Computed values

Q: What does mBJ give for PbZnS2 [P3m1, trigonal]?
A: The hole effective mass (harmonic mean over directions) is 0.696 mₑ.

Task: estimate the DFT-PBE result for HfNb2TiC4 [C2/m] (+2.4% biaxial strain in the (001) plane, other dimensions held).
Answer: density of electronic states g(E) within roughly 0.2 eV on either side of the Fermi level 0.337 states/eV per atom, E(ε) − E(0) 26.04 meV atom⁻¹ and half-trace of the in-plane stress tensor (compression negative) 14.31 GPa

Task: estimate the DFT (r2SCAN) result for a two-dimensional structure of SnSb2Te4.
Answer: CBM depth below vacuum 4.1 eV

Q: What does GW (G0W0@PBE) give for Ga2B2N3As [Pmm2] (at 2 GPa)?
A: The calculated E_gap is 2.2 eV.

Task: estimate the PET-OMAD-S (machine-learned potential) result for AuCuSn2 [P-3m1, trigonal] (uniaxial ε_[0001] = -3.6%, ε⊥ = 0).
Answer: minimum optical phonon frequency ω_min at the Γ point (imaginary modes negative) 80.46 cm⁻¹

Task: estimate the DFT (LDA) result for ScB2P3 [Cmcm, orthorhombic].
Answer: density of electronic states g(E) within roughly 0.4 eV on either side of the Fermi level 0.262 states/eV per atom

Task: estimate the HSE06@PBE result for rutile SnO2 [P42/mnm] (+1% biaxial strain in the (001) plane).
Answer: calculated Eg (direct) 2.252 eV
In experiments on unstrained SnO2 (rutile, P42/mnm), the band gap is 3.62 eV (298 K).

Task: estimate the PET-OMat-S (machine-learned potential) result for L12 PtNi3.
Answer: E_f -0.1 eV atom⁻¹

Task: estimate the DFT-PBEsol result for wurtzite-stannite Cu2ZnGeS4 [Pmn21, orthorhombic].
Answer: crystal density 4.488 g/cm3, average nearest-neighbor distance ⟨dNN⟩ 2.259 Å, unit cell dimension a 7.379 Å, unit-cell parameter b 6.433 Å, c 6.132 Å and mean distance d_avg of the 4 nearest atoms from the Ge site 2.255 Å
As measured, it has a density of 4.35 g/cm³ (orthorhombic wurtz-stannite, calculated from X-ray cell) and a = 7.509, b = 6.479, c = 6.192 Å (powder, on the paper's own axes).

Q: What does DFT-PBEsol give for CuScGaC2 [P-4m2, tetragonal] (remark: without LO-TO splitting)?
A: The highest-frequency Γ mode without LO–TO splitting is 526 cm⁻¹.

Q: What does LDA+U give for ordered Sn0.25Si0.75O2 [Immm, orthorhombic]?
A: The hole effective mass (harmonic mean over directions) is 1.323 mₑ.

Task: estimate the DFT-PBE result for Tl3AsSe3 [R3m] (at 1 GPa).
Answer: volume 30 Å³/atom
As measured, Tl3AsSe3 (R3m) at ambient pressure has a volume of 28.50 Å³/atom (diffraction).

Task: estimate the DFT-PBE result for WSe3 [P21/c, monoclinic].
Answer: conduction-band effective mass 0.69 mₑ

Task: estimate the DFT-PBEsol result for ordered Cs0.5Rb0.5PbI3 [P4/mmm, tetragonal].
Answer: unit cell dimension a 6.257 Å, c 12.51 Å, crystal density 4.726 g/cm3 and average nearest-neighbor distance ⟨dNN⟩ 3.384 Å

Task: estimate the PET-OMAD-S (machine-learned potential) result for ZrGeSiN4 [I212121].
Answer: minimum optical phonon frequency ω_min at the Γ point (imaginary modes negative) 94.52 cm⁻¹

Q: What does DFT-PBEsol give for Ba2SrTi3O9 [Cmmm, orthorhombic] (at 20 GPa)?
A: The unit cell dimension a is 5.432 Å, the unit-cell parameter b is 16.27 Å, the c is 3.837 Å, the crystal density is 6.364 g/cm3 and the average nearest-neighbor distance ⟨dNN⟩ is 2.071 Å.